First-principles data

When VSeSN$_3$Cl$_2$ (space group P$\bar{1}$) is calculated with DFT-HSE06, the calculated VBM–CBM gap is 1.7 eV. We ran HSE06+D3(BJ) on Sb2AsO2 (space group C2/m) and found that its calculated VBM–CBM gap is 0.8 eV. We ran DFT-r2SCAN on Cd2Sn2S3Se (space group R-3m) (on the lattice of Pb2Sn2S3Se) and found that its calculated VBM–CBM gap is 0.5 eV. When Bi2SiN2O2 (space group P-3m1) (on the lattice of Bi2CN2O2) is calculated with HSEsol, the calculated VBM–CBM gap is 1.1 eV. We ran DFT-HSE06 on manganese ditelluride (space group Fd$\bar{3}$m) and found that its calculated VBM–CBM gap is 0.0 eV. When coesite (silicon dioxide) ([001] axis strained uniaxially by -0.8%) is calculated with mBJ (remark: doubtful: a label or description may not fit the structure that was computed), the calculated VBM–CBM gap is 8.1 eV. In experiments on unstrained SiO2 (quartz, P3121), the band gap is 9.0 eV (approximate). We ran DFT (LDA) on CuInSn6 (space group R-3) and found that its calculated VBM–CBM gap is 0.0 eV. We ran DFT-HSE06 on cesium monouranate (space group I4/mmm) (+2.25% biaxial (001) strain at constant perpendicular cell length) and found that its calculated VBM–CBM gap is 3.7 eV. We ran PBEsol+DMFT on CuP$_2$CrSe$_6$ (space group C2) and found that its calculated VBM–CBM gap is 0.8 eV. When Zr$_2$IrAu (space group Pmc2$_1$) is calculated with AM05, the calculated VBM–CBM gap is 0.0 eV. When RuIn$_2$ (space group P4/mmm) is calculated with r²SCAN-L, the calculated VBM–CBM gap is 0.0 eV. We ran DFT-HSE06 on Pb2SnS3 (space group Pmmn) and found that its calculated VBM–CBM gap is 1.0 eV. We ran DFT-PBEsol on Pd2Pt2Ni7 (space group C2/m) and found that its calculated VBM–CBM gap is 0.0 eV. When Y2Ga2Sn2N (space group I4/mmm) (on the lattice of Y2Ga2Ge2N) is calculated with DFT-PBEsol, the calculated VBM–CBM gap is 0.0 eV. We ran DFT-r2SCAN on RbCdCl$_2$Br (space group P4/mmm) ([001] axis strained uniaxially by +2%) and found that its calculated VBM–CBM gap is 2.1 eV. We ran WC on W2CoAl3 (space group R-3m) and found that its calculated VBM–CBM gap is 0.0 eV. When FePt$_3$Pd$_{12}$ (space group P4/mmm) (at 5 GPa) is calculated with DFT-PBEsol, the calculated VBM–CBM gap is 0.0 eV. We ran DFT-HSE06 on AcLaTl$_2$Te$_3$Se (space group C2/m) (+1% biaxial (001) strain at constant perpendicular cell length) and found that its calculated VBM–CBM gap is 1.9 eV. We ran DFT-HSE06 on Ti$_3$C$_2$As (space group P6$_3$/mmc) (biaxially strained by -3% in the (10$\bar{1}$0) plane) and found that its calculated VBM–CBM gap is 0.0 eV. When chalcopyrite zinc silicon arsenide (space group I$\bar{4}$2d) is calculated with DFT-HSE06, the calculated VBM–CBM gap is 1.8 eV. Experimentally, it has a band gap of 1.74 eV (experimental pseudodirect gap quoted from Landolt-Börnstein). When CaPb$_3$Ge$_2$O$_8$ (space group C2) ([010] axis strained uniaxially by -0.5%) is calculated with DFT-HSE06, the calculated VBM–CBM gap is 4.0 eV. When Ba2Pt4GeSb3 (space group P-4m2) is calculated with vdW-DF-cx, the calculated VBM–CBM gap is 0.0 eV. We ran PBEsol+U+SOC on TmMn$_2$Sn$_2$ (space group I4/mmm) (cell parameters taken from TmMn$_2$Ge$_2$) and found that its calculated VBM–CBM gap is 0.0 eV. We ran DFT-HSE06 on Co$_3$PdNi$_4$ (space group Pmm2) and found that its calculated VBM–CBM gap is 0.0 eV. We ran DFT-HSE06 on CeZnIn (space group P6$_3$/mmc) (biaxially strained by +2.25% in the (11$\bar{2}$0) plane) and found that its calculated VBM–CBM gap is 0.0 eV. When BaSrZrMnO$_6$ (space group F$\bar{4}$3m) (++− spin pattern) is calculated with DFT-HSE06, the calculated VBM–CBM gap is 3.5 eV. We ran DFT-r2SCAN on Zr$_2$FeCo$_2$ (space group Immm) and found that its calculated VBM–CBM gap is 0.0 eV. We ran MVS on calcium astatide (space group P$\bar{3}$m1) and found that its calculated VBM–CBM gap is 4.2 eV. When PdPt$_2$NiGe$_2$ (space group P3m1) ([1$\bar{1}$00] axis strained uniaxially by -1.5%) is calculated with DFT-r2SCAN, the calculated VBM–CBM gap is 0.0 eV. When WSn$_2$S$_4$Se$_2$ (space group P1) (P1 ordered phase) is calculated with DFT-HSE06, the calculated VBM–CBM gap is 0.4 eV. When LiCo2SbSe4 (space group I-42m) is calculated with MVS, the calculated VBM–CBM gap is 0.0 eV. We ran DFT-r2SCAN on Hf2RuAl3 (space group P63/mmc) (+3.6% uniaxial strain along [11-20], other dimensions held) and found that its calculated VBM–CBM gap is 0.0 eV.